Computed values

PBEsol0 run on ZrTi2HfO8 in Cmmm finished: theoretical electronic band gap = 4.4 eV
DFT-HSE06 run on trigonal Zn5Cd3O8 in P3m1 finished: theoretical electronic band gap = 1.3 eV
DD-r2SCANH run on tetragonal Ba4SbTe2I in I4/mmm, on the lattice of Ba4SbTe2Br finished: theoretical electronic band gap = 1.5 eV
AM05 run on Na2AsInTe4 in P2/m (remark: doubtful: the gap is so narrow that the bands may be crossed or inverted) finished: theoretical electronic band gap = 0.1 eV
DD-r2SCANH run on tetragonal CdSr2Se2F2 in P-4m2 finished: theoretical electronic band gap = 3.8 eV
DFT-HSE06 run on cubic ZrNH in F-43m finished: theoretical electronic band gap = 2.7 eV
DFT-PBEsol run on C54 titanium disilicide in Fddd, +2.4% uniaxial strain along [100], other dimensions held finished: theoretical electronic band gap = 0.0 eV; vs experimental value: unstrained TiSi2 (face-centred orthorhombic, Fddd): band gap 0 eV (a metal, no gap)
HSE06+D3 run on 3R-moly disulfide in R3m, +2% uniaxial strain along [1-100], other dimensions held finished: theoretical electronic band gap = 1.4 eV
mBJ run on orthorhombic B3NP2 in Imm2, +1.2% uniaxial strain along [001] finished: theoretical electronic band gap = 1.6 eV
HISS run on rhombohedral HgSnCs2Br6 in R-3, +3.6% biaxial strain in the (0001) plane, other dimensions held finished: theoretical electronic band gap = 1.2 eV
mTASK run on PbCdSn2Se4 in C2/m finished: theoretical electronic band gap = 1.0 eV
DFT (LDA) run on ZnMoN2 in P63mc finished: theoretical electronic band gap = 0.0 eV
DFT-HSE06 run on trigonal Al2Zn2MgBa in P-3m1 finished: theoretical electronic band gap = 0.0 eV
DFT-HSE06 run on monoclinic Mo2YLaN6 in Pm finished: theoretical electronic band gap = 2.2 eV
DFT-HSE06 run on tetragonal CuPt2Y in P4/mmm, on the lattice of YPt2Pd finished: theoretical electronic band gap = 0.0 eV
DFT-HSE06 run on tetragonal Ni3CoZr8 in P422 finished: theoretical electronic band gap = 0.0 eV
HSE06+D3 run on orthorhombic Sc2Lu2S4Br3Cl in Fmm2 finished: theoretical electronic band gap = 3.3 eV
DFT-HSE06 run on hexagonal InPt3 in P63/mmc finished: theoretical electronic band gap = 0.0 eV; vs experimental value: InPt3 (Cu3Au type, Pm-3m): band gap 0 eV (a metal, no gap)
HSEsol run on CaSeS in Cmcm finished: theoretical electronic band gap = 1.1 eV
DFT-HSE06 run on tetragonal AlInP2 in P-4m2 finished: theoretical electronic band gap = 2.3 eV; vs experimental value: In0.5Al0.5P (zincblende random alloy, F-43m): smallest direct gap 2.6 eV (film, low-temperature optical absorption)
LAK run on hexagonal AlAgZr in P-6m2, +1.5% uniaxial strain along [0001], other dimensions held finished: theoretical electronic band gap = 0.0 eV
DFT-r2SCAN run on orthorhombic TiAg2K2Se4 in C222 finished: theoretical electronic band gap = 1.6 eV
DFT-HSE06 run on TiW in P21/m finished: theoretical electronic band gap = 0.0 eV
DFT-r2SCAN run on orthorhombic PbO2 (plumbic oxide) in Pnnm, at 4.5 GPa finished: theoretical electronic band gap = 0.1 eV; vs experimental value: PbO2 (β, P42/mnm) at ambient pressure: optical gap 1.7 eV